Calculated properties

Calculations on Ca$_{2}$SnS$_{4}$ (space group Ama2, #40) with a fit to the RPA's screening (on r2SCAN's bands) yield a range-separation parameter μ of 1.25 Å⁻¹.
With r2SCAN+rVV10, we obtain for KHgScSe$_{3}$ (space group Cmcm, #63) (remark: without LO-TO splitting) a highest phonon wavenumber at q = 0 (without LO–TO splitting) of 249 cm⁻¹.
Calculations on rock salt CuI with r2SCAN+rVV10 yield an E$_{f}$ of 0.03 eV atom⁻¹. Experimentally, CuI (marshite, F-43m) has a formation enthalpy of -67.8 kJ/mol (298 K).
Calculations on SrHI (space group P4/nmm, #129) with r²SCAN yield a cell volume per atom of 27.4 A^3/atom. Experiment gives it a volume of 26.91 Å³/atom (diffraction).
With PBEsol, we obtain for NaTlBi$_{2}$ (space group P4/mmm, #123) a thermal pressure coefficient at 300 K (PBEsol) of 3.43 MPa/K and a (∂T/∂P)_S at 300 K from PBEsol of 18.6 K/GPa.
With r²SCAN, we obtain for delafossite CuAlO$_{2}$ (space group R$\bar{3}$m, #166) an electronic part of the relative permittivity at the r²SCAN level of 5.23. In experiments on it, the electronic permittivity is 5.1 (single crystal, in the basal plane, fit to refractive-index dispersion from interference fringes).
With r²SCAN, we obtain for trigonal AgBe3S5Sc (space group No. 156) an E$_{f}$ of -1.26 eV atom⁻¹.
Calculations on Na$_{2}$NiP$_{2}$ (space group Cmcm, #63) with r²SCAN yield a ρ$_{calc}$ of 2.88 g cm⁻³, a decomposition energy ΔE$_{d}$ (compound minus competing phases) of 16 meV per atom and an E$_{coh}$ of 3.24 eV atom⁻¹.
Calculations on BaNi2P2 (space group I4/mmm) with PBEsol yield a ρ$_{calc}$ of 5.96 g cm⁻³ and a D(E$_{F}$) of 0.70 per eV per atom.
With PBE, we obtain for Ta$_{2}$Nb (space group Cmme, #67) a ρ$_{calc}$ of 13.80 g cm⁻³, a decomposition energy ΔE$_{d}$ (compound minus competing phases) of -1 meV per atom, an E$_{coh}$ of 7.75 eV atom⁻¹ and a D(E$_{F}$) of 1.39 per eV per atom.
With r²SCAN, we obtain for SrH (space group P$\bar{3}$m1, #164) a cell volume per atom of 26.0 A^3/atom.
Calculations on Li4TiCuP3 (space group Imm2) with an independent-particle absorption spectrum (r2SCAN+rVV10, shifted to HSE06's gap) yield a high-frequency dielectric constant ε$_{∞}$ in the independent-particle approximation of 9.15, a long-wavelength birefringence in the independent-particle approximation of 0.111, an index of refraction n(λ → ∞) at the independent-particle level of 3.03, a spread of the absorption onset energy E$_{onset}$ between polarisations of 0.07 eV and a calculated absorption onset relative to the band gap of 0.43 eV.